Simulation summary

[HSE06] EuGe2-type CaSi2 (P-3m1): computed bandgap = 0.00 eV; vs measured: CaSi2 (Cc type, tetragonal): band gap 0 eV (a metal, no gap)
[HSEsol] Ti3HfCN3 (Pm-3m): computed bandgap = 0.00 eV
[HSE06] half-Heusler TiIrAs (F-43m), at 4 GPa: computed bandgap = 1.83 eV
[evGW@r2SCAN] Bi2In5YO14 (C2/m): computed bandgap = 1.65 eV
[r2SCAN+SOC] AuBaSb (I41md): computed bandgap = 0.00 eV
[HISS+SOC] Sc3Se2S2 (C2/m), +3% (001) biaxial strain, out-of-plane dimension fixed: computed bandgap = 0.00 eV
[rVV10] H3BOF4 (P-1), at 6 GPa: computed bandgap = 8.06 eV
[GFN1-xTB (tight binding)] Zr3SSe5 (P3m1), at 2 GPa (remark: doubtful: it relaxed to a cell whose proportions differ from the given one's by over 8%): computed bandgap = 0.00 eV
[optB88-vdW] NbWMoC3 (Cm): computed bandgap = 0.00 eV
[HSE12s] Hf2GeN (P63/mmc): computed bandgap = 0.00 eV
[HSE06] KZnSb (P63/mmc): computed bandgap = 1.24 eV
[HSE06+D3(BJ)] vanadium(IV) selenide (P63/mmc), at the lattice parameters of VS2: computed bandgap = 0.00 eV
[DD-r2SCANH] trilithium nitride (Pm-3m): computed bandgap = 2.25 eV; vs measured: Li3N (P6/mmm): band gap 2.2 eV (300 K)
[HISS] AlGa2In3Sb6 (P-4m2): computed bandgap = 0.92 eV
[LDA] wurtzite-derived Zn2PN3, under uniaxial strain of +2% in the [100] direction, other dimensions fixed: computed bandgap = 3.11 eV; vs measured: unstrained Zn2PN3 (Cmc21): band gap 3.8 eV (powder, 295 K, diffuse reflectance)
[DD-r2SCANH] Ca2HgZnTe4 (R3m): computed bandgap = 1.68 eV
[r2SCAN] ScGaN2 (P4mm), on the lattice of ScAlN2: computed bandgap = 0.74 eV
[HSE06] CsRbCaCl4 (I4mm), +1.2% biaxial strain in the (001) plane: computed bandgap = 6.25 eV
[HSE06] W10MoNb (P-1): computed bandgap = 0.00 eV
[PBEsol] MgCdSTe (Pmm2), ε_biax = -0.75% in the (100) plane: computed bandgap = 1.03 eV
[HSE06] NaAgCdS2 (P3m1): computed bandgap = 0.86 eV
[LMBJ] Zn4O3S (I-42m), at 4 GPa: computed bandgap = 2.77 eV
[HSE06] ScAlWO6 (P-31c): computed bandgap = 3.92 eV
[HSE06] BaB2HfO6 (R-3), uniaxially strained by +1% along [11-20]: computed bandgap = 6.61 eV
[HSE12s] SnBeLi2S4 (I-4), at the lattice parameters of Li2BeSnSe4: computed bandgap = 3.44 eV
[HLE17] MoCo (Pm-3m) (remark: not the ground state): computed bandgap = 0.00 eV
[HSE06] HgCd4STe4 (R3m): computed bandgap = 0.73 eV
[PBEsol] PbSnBa2O6 (C2/m), under uniaxial strain of +2% in the [100] direction, other dimensions fixed: computed bandgap = 0.43 eV
[HSE06] La2Al2Se3S (Pm): computed bandgap = 1.24 eV
[HSE06] Cu2In (Cmcm), at 2 GPa: computed bandgap = 0.00 eV
[r2SCAN] Ga3As2Sb (P3m1), at the lattice parameters of Al3As2Sb: computed bandgap = 0.00 eV
[DD-r2SCANH] HgCa2I4 (R-3m): computed bandgap = 4.97 eV